Benchmark for La4Ti3O12 (R-3)

### Volume
| source | value | notes |
|---|---|---|
| r2SCANh | 12.24 Å³/atom | calculated |
| PET-MAD-S 1.6+D3(BJ) (machine-learned potential) | 12.13 Å³/atom | calculated |
| HSE06 | 12.22 Å³/atom | calculated |
| PBE | 12.56 Å³/atom | calculated |
| TM | 12.3 Å³/atom | calculated |
| PET-OMat-S (machine-learned potential) | 12.57 Å³/atom | calculated |
| r2SCAN | 12.32 Å³/atom | calculated |
| PBEsol | 12.06 Å³/atom | calculated |
| r2SCAN+rVV10+SOC | 12.2 Å³/atom | calculated |
| PET-OMat-S+D3(BJ) (machine-learned potential) | 12.28 Å³/atom | calculated |
| HSEsol | 11.9 Å³/atom | calculated |
| r2SCAN0 | 12.13 Å³/atom | calculated |
| CHGNet 0.3.0+D3(BJ) (machine-learned potential) | 12.21 Å³/atom | calculated |
| SevenNet-l3i5 (machine-learned potential) | 12.58 Å³/atom | calculated |
| lab | 12.33 Å³/atom | diffraction |

### Band gap
| source | value | notes |
|---|---|---|
| PBE | 3.00 eV | calculated |
| mBJ | 3.76 eV | calculated |
| an optimally tuned hybrid with spin-orbit coupling | 4.81 eV | calculated |
| HSE06 | 4.57 eV | calculated |
| SOGGA11 | 3.15 eV | calculated |
| G0W0@r2SCAN | 4.90 eV | calculated |
| DD-RSH-CAM with spin-orbit coupling | 5.47 eV | calculated |
| HSEsol | 4.60 eV | calculated |
| AM05+U | 3.27 eV | calculated |
| r2SCAN | 3.44 eV | calculated |
| GAM | 2.80 eV | calculated |
| PBE0 | 5.27 eV | calculated |
| GW (G0W0@HSE06) | 4.98 eV | calculated |
| PBEsol | 2.98 eV | calculated |
| lab | 3.95 eV | powder, diffuse reflectance onset |
| lab | 3.9 eV | optical gap, at an unstated temperature, from a diffuse-reflectance Tauc plot, on a powder |

### Lattice constant a
| source | value | notes |
|---|---|---|
| HSE06 | 5.545 Å | calculated |
| r2SCAN | 5.562 Å | calculated |
| PBE | 5.597 Å | calculated |
| PBEsol | 5.532 Å | calculated |
| lab | 5.561 Å | neutron powder diffraction refinement |

### Lattice constant c
| source | value | notes |
|---|---|---|
| PBEsol | 25.94 Å | calculated |
| r2SCAN | 26.2 Å | calculated |
| HSE06 | 26.16 Å | calculated |
| PBE | 26.38 Å | calculated |
| lab | 26.178 Å | 12R |
| lab | 26.24 Å | diffraction |